crystal & space group & system & method & volume [Å³/atom] & experiment \\
\hline
Ag$_{3}$PdNi & P2/m & - & EAM (force field) & 15.5 & - \\
CuLi$_{2}$RbS$_{2}$ & I4/mmm, tetragonal & - & PBEsol & 21.3 & - \\
3R-niobium disulphide & - & - & r2SCAN+D3(BJ) & 19.4 & - \\
Mo$_{2}$N (dimolybdenum nitride) & R$\bar{3}$m & 8 GPa & HSE06 & 11.5 & Mo2N (I41/amd) at ambient pressure: volume 11.76 Å³/atom (diffraction) \\
NaLiZrSe$_{3}$ & C2/m & (001) in-plane biaxial strain of +1.6% & PET-MAD-S 1.6 (machine-learned potential) & 22.8 & - \\
Sr4SnTe5 & I4/mmm & +0.75% uniaxial strain along [001] & r2SCAN & 37.0 & - \\
MgCd$_{5}$ & P$\bar{6}$2m & - & HSEsol & 20.8 & - \\
BaSrCu$_{3}$O$_{5}$ & Amm2 & (001) in-plane biaxial strain of -3% & PBEsol & 13.4 & - \\
AuSn$_{2}$ & Pnnm & - & r2SCAN & 25.3 & AuSn2 (Pbca): volume 23.72 Å³/atom (diffraction) \\
CsScCdBr$_{6}$ & P312 & - & r2SCAN+SOC & 39.2 & - \\
Sr2PdAgP2 & P-6m2 & - & PET-OMat-S (machine-learned potential) & 23.1 & - \\
Zn$_{6}$S$_{5}$Se & P3m1 & - & OFR2 & 19.8 & - \\
Ba2IrH5 & I4mm & - & MS1 & 16.4 & - \\
CsKSn$_{2}$O$_{3}$ & C2 & - & HSE06 & 24.4 & - \\
BeB$_{2}$C$_{2}$ & Pnnm & - & PBEsol & 7.4 & - \\
AgHg$_{2}$AlTe$_{4}$ & I$\bar{4}$2m & - & OFR2 & 32.2 & - \\